Crystal, Space group, Functional, Formation energy [eV per atom], measured
cubic PaBe13, No. 226, r2SCAN, -0.1, -
Y4RuIn3, P4/mmm, r2SCAN, -0.6, -
trigonal MoSeS, No. 164, HSE06+D3, -0.8, -
CaCu2V2O8, P-1, r2SCAN+U, -2.1, -
orthorhombic Mg2CdO3, No. 71, r2SCAN, -2.3, -
rhombohedral CaGa10O16, No. 160, r2SCAN, -2.1, -
Ti6Ir7Ga16, Fm-3m, r2SCAN, -0.6, -
tetragonal YBi2O4Br, No. 123, r2SCAN+rVV10, -2.2, -
BaThCd4, P6/mmm, r2SCAN, -0.3, -
monoclinic Mg5ZnO6, No. 12, r2SCAN, -2.7, -
FeSi-type RuGe, -, r2SCANh, -0.4, -
trigonal MnHfCl6, No. 163, r2SCAN+U+rVV10, -1.9, -
α-NaAlH4, -, r2SCAN, -0.2, formation enthalpy -27 kcal/mol (298 K)
tetragonal AgIn2SbTe2, No. 119, r2SCAN+rVV10, -0.3, -
AgIn5Te8, P-42m, HSE06, -0.4, "formation enthalpy -507 kJ/mol (at 298 K, by electromotive force measurements)"
Ag2FeGeSe4, Pmn21, r2SCAN, -0.3, "Ag2FeGeSe4 (phase not stated): formation enthalpy -221.1 kJ/mol, or -0.2864 eV/atom (298 K, second of two phase regions, EMF of galvanic cells)"